When hexagonal Co1 La3 Mg3 Pd2 [#189] is calculated with PBEsol, the formation energy is -0.4 eV atom⁻¹. We ran r²SCAN on LiBa2AgP2 [P-6m2] and found that its formation energy is -1.0 eV atom⁻¹. We ran r2SCAN+rVV10 on monoclinic Ge1 S1 Sb1 [#12] and found that its cell volume per atom is 26 Å³ per atom. We ran PBEsol on tetragonal Au4 Zr1 [#87] ((001) in-plane biaxial strain of +2%) and found that its cell volume per atom is 18 Å³ per atom. When cubic Mg1 O6 Sr1 Ta1 Y1 [#216] is calculated with r²SCAN, the theoretical band-gap energy is 3.7 eV. When rhombohedral Cu1 F6 La1 [#148] is calculated with MVS, the net magnetic moment μ is 0.2 μB per atom. We ran BEEF-vdW on Sn2PtSe6 [P-3m1] and found that its formation energy is -0.3 eV atom⁻¹. We ran r²SCAN on tetragonal Cu1 Fe1 Mg2 O3 Se1 [#129] and found that its net magnetic moment μ is 0.6 μB per atom. We ran optB88-vdW on monoclinic C3 La2 Mo2 [#12] ((100) in-plane biaxial strain of +3%) and found that its strain energy is 14.71 meV atom⁻¹ and its mean in-plane stress (negative in compression) is 4.215 GPa. We ran rev-vdW-DF2 on pyrite-type MgSe2 [#205] and found that its cell volume per atom is 23 Å³ per atom. When Hf4Zr2GaBi2 [Amm2] is calculated with SCAN+rVV10, the theoretical band-gap energy is 0.0 eV. When cubic In2 O1 Sr6 [#225] (+0.5% uniaxial strain parallel to [111]) is calculated with HSE06, the near-Fermi-level density of states (DOS, window half-width ≈ 0.2 eV) is 1.009 states/eV per atom, the strain energy is 0.134 meV atom⁻¹ and the uniaxial stress (+ tensile, − compressive) is 0.264 GPa. When monoclinic As1 Pd1 Te1 V2 [#11] is calculated with r²SCAN, the near-Fermi-level density of states (DOS, window half-width ≈ 0.2 eV) is 0.687 states/eV per atom. When NiAu2 [I4/mmm] is calculated with SCAN, the cell volume per atom is 15 Å³ per atom. When orthorhombic Ag6 Au2 Bi1 [#71] is calculated with r²SCAN, the cell volume per atom is 19 Å³ per atom. We ran HSE06 on cubic Pd1 Ta3 [#223] (remark: without LO-TO splitting) and found that its highest phonon wavenumber at q = 0 (without LO–TO splitting) is 268 cm⁻¹. When tetragonal YBa2Cu3O6 [#123] is calculated with r²SCAN (remark: doubtful), the near-Fermi-level density of states (DOS, window half-width ≈ 0.4 eV) is 0.348 states/eV per atom. When monoclinic Pt2 Sr1 Zn3 [#12] is calculated with vdW-DF-C09 (remark: doubtful: it includes the strain energy of another functional's geometry), the formation energy is -0.5 eV atom⁻¹. We ran PBEsol on tetragonal Co3 Fe1 Ni3 Pd1 [#99] and found that its near-Fermi-level density of states (DOS, window half-width ≈ 0.2 eV) is 1.132 states/eV per atom, its spin polarisation of the electronic states near the Fermi level is -72.99 % and its highest spin magnetic moment among all atomic sites is 2.701 Bohr magnetons. We ran PBEsol on rhombohedral Na1 Rh1 S2 [#166] and found that its me* is 0.35 m_0. When trigonal Al4 In2 N5 Sb1 [#156] is calculated with PBEsol, the cell volume per atom is 14 Å³ per atom. We ran BLYP on trigonal C2 Hf1 Pb2 V3 [#156] and found that its near-Fermi-level density of states (DOS, window half-width ≈ 0.2 eV) is 0.585 states/eV per atom. We ran r2SCAN+D3(BJ) on monoclinic C4HN5 [#14] ((010) in-plane biaxial strain of +2.4%) and found that its cell length a is 6.124 Å, its length of lattice vector b is 10.64 Å, its unit cell dimension c is 7.694 Å, its density ρ is 1.582 g cm⁻³, its mean nearest-neighbour (NN) spacing is 1.196 Å and its shortest bond length from N to its first coordination sphere is 1.022 Å. Experiment gives C4HN5 (P21/c) a = 6.016, b = 11.217, c = 7.562 Å (single crystal, 200 K, single-crystal X-ray diffraction, on the paper's own axes). When tetragonal Al2 Au5 Ca2 [#123] ((100) in-plane biaxial strain of -0.5%) is calculated with r²SCAN, the theoretical band-gap energy is 0.0 eV. We ran PBEsol on Rb2BaZn2S4 [P1] and found that its formation energy is -1.2 eV atom⁻¹. When a 2D slab of Cl2 Nb1 Se2 (+2% in-plane uniaxial strain perpendicular to the shortest lattice vector, other dimensions fixed) is calculated with r²SCAN, the ionization potential is 5.5 eV. We ran HSE06 on tetragonal Fe1 Ir4 Sn1 Zn2 [#123] and found that its theoretical band-gap energy is 0.0 eV. We ran LDA on tetragonal As1 Mg1 Ni5 [#123] and found that its near-Fermi-level density of states (DOS, window half-width ≈ 0.2 eV) is 0.905 states/eV per atom. When cubic Nb15 Sn1 [#221] is calculated with PBEsol, the near-Fermi-level density of states (DOS, window half-width ≈ 0.4 eV) is 1.129 states/eV per atom. We ran r2SCAN+D3(BJ) on monoclinic Br7 Ga1 Se1 [#7] and found that its shortest bond length from Br to its first coordination sphere is 2.328 Å and its maximum first-shell bond length around bromine is 2.353 Å. We ran SCAN+rVV10 on trigonal S1 Se3 Ta1 W1 [#164] (P = 6 GPa) and found that its theoretical band-gap energy is 0.0 eV. When orthorhombic Cd1 F4 Sr1 [#63] is calculated with r²SCAN (remark: doubtful), the length of lattice vector b is 17.02 Å and the unit cell dimension c is 5.821 Å.